First-principles data

## Li2NaBi [Fm-3m]
LDA results
lattice parameter a: 6.800 Å
density: 5.194 g/cc
average distance from each atom to its closest neighbor: 2.944 Å

## Al1 B2 Fe2 [Cmmm]
AM05 results
magnetic moment per atom: 0.5 μ_B/atom
measured: saturation moment per atom 0.5 μB (orthorhombic AlFe2B2 type, powder, SQUID magnetometry)

## Hf1 N1 Zr1 [Cmmm]
PBE results
E_f: -1.3 eV atom⁻¹

## Ni2Si [Pnma], +1% uniaxial strain along [001], other dimensions held
PBEsol results
calculated band gap: 0.0 eV
measured: unstrained Ni2Si (Pnma): band gap 0 eV (metallic, no gap)

## Ag2 Cu3 Ni1 Sn2 [Amm2], biaxially strained by +1% in the (001) plane
PBE results
density of states N(E) averaged over approximately EF ± 0.2 eV: 0.407 states/eV per atom

## ordered In₀.₅Ga₀.₅Sb [P3m1], -1% axial strain in the [11-20] direction
PBEsol results
average volume per atom: 31 Å³/atom

## Mo1 S2 Se2 Ta1 [P3m1], 6 GPa
PBE+D3(BJ) results
relative volume change: -8.250 %

## Co1 Ni1 Pd2 [P4/mmm]
PBE results
average volume per atom: 13 Å³/atom

## Ge7 Si4 Sn3 [R3m], ordered R3m structure with 14% unlike-atom pairs
MACE-MPA-0 (machine-learned potential) results
total energy minus that of the R3m configuration in which 29% of pairs are unlike: -5.766 meV per atom

## O2 Se1 Sr3 [P-3m1]
WC results
electron effective mass m*: 0.46 m₀

## CsRbHfF6 [P3m1]
PET-MAD-S 1.6 (machine-learned potential) results
wavenumber of the lowest-lying optical phonon at the Brillouin zone centre (negative if imaginary): 50.95 1/cm

## Nb4 W3 [R3m]
PBEsol results
density of states N(E) averaged over approximately EF ± 0.2 eV: 0.962 states/eV per atom